Formula  Symmetry  Case  Functional  Atomic volume [Å3/atom]  measured
KLaSn2O6  Fm-3m  -  MACE-MPA-0+D3(BJ) (machine-learned potential)  13.4  -
Tb2FeZn8  P4/mmm  -  DFT-PBE  18.7  -
α-cristobalite SiO2  P4_12_12  -  WC  13.0  volume = 14.11 Å³/atom (10 K, diffraction)
Zn2As2O7  C2/m  -  MACE-MPA-0+D3(BJ) (machine-learned potential)  12.2  Zn2As2O7 (C2/c): volume = 12.13 Å³/atom (240 K, diffraction)
Mn6AuGaC2  P4/mmm  +1% equibiaxial strain in (100)  DFT-PBE  12.0  -
La4InSnSi4  P4/m  at 4.5 GPa  DFT-PBE  23.9  -
Ti3WSi8  Cm  -  PET-OMat-S (machine-learned potential)  14.3  -
trigonal BaSi2  P-3m1  -  PET-OMat-S (machine-learned potential)  25.7  volume = 25.20 Å³/atom (diffraction)
InAlAsSb  Pmm2  at 2 GPa  vdW-DF-cx  22.7  -
L12 ScAl3  -  at 8 GPa  PET-MAD-S 1.6 (machine-learned potential)  15.9  -
InGa2AlO6  R3  +3% equibiaxial strain in (0001)  SevenNet-0 (machine-learned potential)  10.8  -
Rb2Pd3Se4  Fddd  -1% strain applied along the [010] axis  DFT-PBEsol  26.3  -
Ca2PtZn  Amm2  +1.6% uniaxial strain along [010]  DFT-PBE  25.0  -
Li2SrTa2Se7  I4/mmm  -  DFT-PBEsol  22.4  -
Cd4MgSe2Te3  Imm2  -  PET-OMAD-S (machine-learned potential)  31.5  -
GaAl3O6  R3  -  PET-OMAD-S (machine-learned potential)  8.8  -
chalcopyrite CuAlTe2  -  -  PET-MAD-S 1.6 (machine-learned potential)  27.4  -
Au5Cu3Sn8  P2/m  +2% strain applied along the [001] axis  vdW-DF2  26.3  -
HgFeAl4Se8  F-43m  +2.25% biaxial strain in the (001) plane  DFT-PBEsol  22.1  -
Ge4SSe3  Pm  -  DFT (LDA)  21.1  -
Ta5CO4  R-3m  at 3 GPa  SevenNet-0 (machine-learned potential)  11.4  -
SrMg2In  P4/mmm  -  DFT-PBEsol  28.4  -
Pb2HfTiO6  R3m  -  MACE-MPA-0 (machine-learned potential)  13.7  -
Ti2Fe4SnC  P4/mmm  -3.6% biaxial strain in the (100) plane  DFT (LDA)  10.7  -